[SCAN] WTeSe, sheet (remark: doubtful): conduction band minimum below the vacuum level = 3.3 eV
[DFT-PBEsol] B6Sb (space group R-3m): computed band gap = 2.0 eV
[MACE-MPA-0 (machine-learned potential)] hexagonal intermetallic MoCr6Co (space group P-6m2, #187): lowest zone-centre optic mode frequency (negative when imaginary) = -66.04 1/cm
[DFT-HSE06] YScO3 (space group P63/mmc), +2.4% biaxial strain in the (10-10) plane: computed band gap = 4.9 eV [observed: YScO3 (amorphous): band gap = 6.0 eV (film)]
[DFT (LDA)] KBiF4 (space group R-3m): G_VRH = 25.05 GPa, Young's modulus (Voigt–Reuss–Hill average) = 65.59 GPa, elastic stiffness coefficient c11 = 116.2 GPa, elastic stiffness coefficient c12 = 57.90 GPa, elastic stiffness coefficient c13 = 35.62 GPa
[MACE-MPA-0 (machine-learned potential)] cubic tin oxide (SnO2) (space group P213, #198): volume per atom = 23 Å3/atom [observed: SnO2 (P42/mnm): volume = 11.97 Å³/atom (diffraction)]
[PBE+D3(BJ)] hexagonal intermetallic Ag2Hg (space group P6/mmm, #191), lattice parameters set to Ag2Bi values: computed band gap = 0.0 eV
[PET-OMat-S (machine-learned potential)] orthorhombic intermetallic FeCoPtNi (space group Pmmm, #47), +1% uniaxial deformation along [010]: volume per atom = 12 Å3/atom
[DFT-PBE] wurtzite CuCl: lowest zone-centre optic mode frequency (negative when imaginary) = 35.45 1/cm
[DFT-PBEsol] tetragonal intermetallic TiNiCu2Al8 (space group P422, #89), +1.2% isotropic strain within the (110) plane: volume per atom = 15 Å3/atom
[DFT-r2SCAN] rhombohedral ordered Sc0.5Ga0.5N (space group R-3m, #166): volume per atom = 10 Å3/atom
[BKS (force field)] orthorhombic SiO2 (space group Fddd, #70), -0.5% uniaxial deformation along [100]: volume per atom = 14 Å3/atom [observed: unstrained SiO2 (P3221): volume = 12.54 Å³/atom (diffraction)]
[WC] rhombohedral ordered AlP0.5As0.5 (space group R3m, #160): average electron effective mass = 0.31 m_e
[HSE06@PBE] hexagonal CdSe, at 2 GPa: computed direct gap E_g,dir = 1.470 eV [observed: CdSe (P63mc) at ambient pressure: band gap = 1.74 eV (300 K)]
[DFT-r2SCAN] tetragonal rubidium copper vanadium fluoride (Rb4CuVF8) (space group P4/mmm, #123): maximum local spin moment = 2.530 μB
[PET-OMAD-S (machine-learned potential)] tetragonal Mg4SSeTe2 (space group I4/mmm, #139): bulk modulus B = 55 GPa
[DFT-r2SCAN] tetragonal rutile VO2, at 10 GPa: a-axis lattice constant = 4.515 angstrom, c = 2.741 angstrom, density = 4.928 g/cc, average nearest-neighbor distance = 1.888 angstrom, shortest V–neighbor distance in the first coordination shell = 1.888 angstrom, largest V–ligand distance in the first coordination shell = 1.895 angstrom [observed: VO2 (rutile, P42/mnm) at ambient pressure: a = 4.54 Å (X-ray diffraction); VO2 (tetragonal, P42/mnm) at ambient pressure: density = 4.65 g/cm³ (theoretical density)]
[HSE06@PBE] sphalerite ZnTe, +2.25% isotropic strain within the (001) plane: computed direct gap E_g,dir = 1.971 eV [observed: unstrained ZnTe (F-43m): band gap = 2.26 eV (bulk)]
[PBE+D3(BJ)] trigonal ordered InSe0.75S0.25 (space group P3m1, #156), 0% unlike-species pairs, P3m1 ordering: volume per atom = 28 Å3/atom
[DFT-PBE] orthorhombic chromium iridium silicide (CrIrSi) (space group Pnma, #62): formation enthalpy = -0.5 eV per atom
[DFT (LDA)] orthorhombic platinum palladium silicide (PtPdSi2) (space group Pmn21, #31), -3% uniaxial deformation along [100]: computed band gap = 0.0 eV
[DFT-PBEsol] trigonal copper aluminum telluride (CuAlTe2) (space group P3m1, #156), -2% isotropic strain within the (0001) plane: a-axis lattice constant = 4.149 angstrom, c = 7.045 angstrom, density = 5.465 g/cc, average nearest-neighbor distance = 2.530 angstrom, shortest Al–neighbor distance in the first coordination shell = 2.550 angstrom, largest Al–ligand distance in the first coordination shell = 2.692 angstrom [observed: unstrained CuAlTe2 (chalcopyrite, I-42d): density = 5.5 g/cm³]
[PBE+D3(BJ)+SOC] tetragonal intermetallic LiAu3 (space group I4/mmm, #139): computed band gap = 0.0 eV
[RPBE] tetragonal intermetallic NiAg2Al3 (space group P4/mmm, #123), +1.5% isotropic strain within the (001) plane: electronic DOS in a window of about ±0.2 eV centered on the Fermi energy = 0.247 states/eV per atom